Compound; Space group; System; Theory; Result; experiment
RbCdZrF7; Cmcm, no. 63; Cs_Rb center, 1 in 4; vdW-DF2; "theoretical largest spacing between adjacent energy levels near the Fermi level 5.218 eV; theoretical energy separation between the highest filled and lowest empty states 5.218 eV"; -
CsMgAgSe2; C2/m, no. 12; -; MGGAC; "theoretical largest spacing between adjacent energy levels near the Fermi level 2.881 eV; theoretical energy separation between the highest filled and lowest empty states 2.881 eV"; -
Mn2InTaO6; R3, no. 146; F_O center (site 1 of 2), 1 in 24; PBEsol; "theoretical largest spacing between adjacent energy levels near the Fermi level 0.539 eV; theoretical energy separation between the highest filled and lowest empty states 0.000 eV"; -
anorpiment (As2S3); P-1, no. 2; Zn_As center (site 1 of 4), 1 in 16; HSE06+D3(BJ); "theoretical largest spacing between adjacent energy levels near the Fermi level 2.507 eV; theoretical energy separation between the highest filled and lowest empty states 0.000 eV"; undoped As2S3 (amorphous): optical gap 2.35 eV
ordered Sc2Hf0.5Ti0.5O5; Cm, no. 8; -; HSE06; "theoretical largest spacing between adjacent energy levels near the Fermi level 5.069 eV; theoretical energy separation between the highest filled and lowest empty states 5.069 eV"; -
theta-Al2O3; -; Cd_Al center (4-fold site), 1 in 16; r²SCAN; "theoretical largest spacing between adjacent energy levels near the Fermi level 4.871 eV; theoretical energy separation between the highest filled and lowest empty states 0.000 eV"; undoped Al2O3 (θ, C2/m): band gap 7.4 eV
BaGe7P12; R-3, no. 148; As_P center (site 1 of 2), 1 in 24; HSE06; "theoretical largest spacing between adjacent energy levels near the Fermi level 1.591 eV; theoretical energy separation between the highest filled and lowest empty states 1.591 eV"; undoped BaGe7P12 (R-3): band gap 1.6 eV (powder, diffuse reflectance)
CaSbO4; P-1, no. 2; -; HSE06; "theoretical largest spacing between adjacent energy levels near the Fermi level 4.538 eV; theoretical energy separation between the highest filled and lowest empty states 4.538 eV"; -
ordered Ga0.75Al0.25N; Pmm2, no. 25; O_N center (next to 1 Al and 3 Ga), 1 in 16; HSE06; "theoretical largest spacing between adjacent energy levels near the Fermi level 3.138 eV; theoretical energy separation between the highest filled and lowest empty states 0.000 eV"; Ga0.75Al0.25N (alloy, amorphous): optical gap 4.1 eV (film, from transmission cutoff near 300 nm, UV-visible transmission)
BaTa6O16; Amm2; P substituting for O (site 10 of 10), 6.25% P; SOGGA11-X; "theoretical largest spacing between adjacent energy levels near the Fermi level 3.574 eV; theoretical energy separation between the highest filled and lowest empty states 3.574 eV; total spin moment m_s of the cell 1 μB; largest atomic spin magnetic moment 0.370 μB"; -
chalcopyrite LiAlTe2; -; -; HSE06; "theoretical largest spacing between adjacent energy levels near the Fermi level 3.134 eV; theoretical energy separation between the highest filled and lowest empty states 3.134 eV"; -
rhombohedral BaTiO3; -; -; MGGAC; "theoretical largest spacing between adjacent energy levels near the Fermi level 2.926 eV; theoretical energy separation between the highest filled and lowest empty states 2.926 eV"; BaTiO3 (tetragonal, P4mm): band gap 3.3 eV
In5Ga2P5As2; Cm; Hg substituting for In (site 1 of 5), 1 in 15; HSE06; "theoretical largest spacing between adjacent energy levels near the Fermi level 0.788 eV; theoretical energy separation between the highest filled and lowest empty states 0.000 eV"; -
In3GaSe4; R3m; -; DD-r2SCANH; "theoretical largest spacing between adjacent energy levels near the Fermi level 1.397 eV; theoretical energy separation between the highest filled and lowest empty states 1.397 eV"; -
chalcopyrite AgAlTe2; -; Ti_Al center, 25% Ti; SCAN; "theoretical largest spacing between adjacent energy levels near the Fermi level 0.381 eV; theoretical energy separation between the highest filled and lowest empty states 0.381 eV"; undoped AgAlTe2 (I-42d): band gap 2.35 eV
MgLa2ZrO6; P2_1/c, no. 14; Ba_La center, 1 in 8; HSE06; "theoretical largest spacing between adjacent energy levels near the Fermi level 4.563 eV; theoretical energy separation between the highest filled and lowest empty states 1.388 eV; total spin moment m_s of the cell 1 μB; largest atomic spin magnetic moment 0.740 μB"; -